DFT results

SevenNet-0 (machine-learned potential) run on Sn4Cu2Ni [C2/m] finished: formation energy from the elements = -0.08 eV/atom
HISS run on CuZr4Mg [P4/mmm], (110) face, 8.8 Å slab finished: computed Eg = 0.00 eV
HISS run on InPd7, (100)-oriented slab, ~8 Å thick, outermost In replaced by Al finished: computed Eg = 0.00 eV
MS2 run on Ba3La3AsP2Se3 [Cm] (remark: doubtful: it includes the strain energy of another functional's geometry) finished: ΔH_mix relative to BaLaPSe (R3m) and BaLaAsSe (R3m) = 0.642 meV per atom
DD-PBE0 run on Sn3PS4F3 [R3] finished: computed largest gap near EF = 3.036 eV, computed electronic gap between occupied and empty levels = 3.036 eV
DFT-PBEsol run on Ru2CeP2 [I4/mmm] finished: unit-cell parameter a = 4.023 Å, unit-cell parameter c = 9.642 Å; vs lab value: a = 4.042, c = 10.134 Å
DFT-PBEsol run on AgPdPt2Mg4 [R-3m], (11-20) face, 4.5 Å slab (remark: doubtful) finished: mean density of states in a window of roughly ±0.2 eV centred on EF = 0.386 states/eV per atom
EAM (force field) run on Mo5W7 [C2/m] finished: lowest zone-center optical phonon frequency (negative if imaginary) = 95.82 cm-1
DFT-r2SCAN run on InAu14Pd [Amm2], neutral missing Au atom (site 6 of 7), 32-atom host supercell, chemical potentials taken from the elemental phases finished: ΔEf = 0.45 eV
DFT (LDA) run on InVO3 [R3c] finished: mean density of states in a window of roughly ±0.4 eV centred on EF = 0.556 states/eV per atom, DOS spin polarization near EF = 97.11 %, maximum spin magnetic moment on a single atom = 1.755 Bohr magnetons
MACE-MPA-0 (machine-learned potential) run on Al2PdPtLa [P4/nmm], neutral missing Pt atom, 30-atom host supercell, chemical potentials taken from the elemental phases finished: ΔEf = 3.36 eV
DFT-r2SCAN run on ScTi2Pt9 [P4/mmm], neutral B interstitial, 24-atom cell finished: mean density of states in a window of roughly ±0.4 eV centred on EF = 0.702 states/eV per atom
PBE0 run on Al2GaInP4 [R3m], neutral missing Al atom (site 2 of 2), supercell of 32 atoms (remark: doubtful: the moment doesn't fit the electron count, so bands are partly filled on this k-mesh) finished: computed largest gap near EF = 0.957 eV, computed electronic gap between occupied and empty levels = 0.000 eV, net spin magnetisation per cell = 1.998 Bohr magnetons, maximum spin magnetic moment on a single atom = 0.245 Bohr magnetons
DFT-r2SCAN run on Ti2WSi2C5 [R3m] finished: mean density of states in a window of roughly ±0.4 eV centred on EF = 0.265 states/eV per atom
DFT-HSE06 run on VTaSi [P-62m], neutral antisite Si on the vanadium sublattice, 27-atom host supercell, chemical potentials taken from the elemental phases (remark: doubtful: it includes the strain energy of another functional's geometry) finished: ΔEf = 2.55 eV
WC run on V2Ti [Fd-3m], W substitutional on Ti, substituted fraction x = 1/8 finished: mean density of states in a window of roughly ±0.4 eV centred on EF = 2.006 states/eV per atom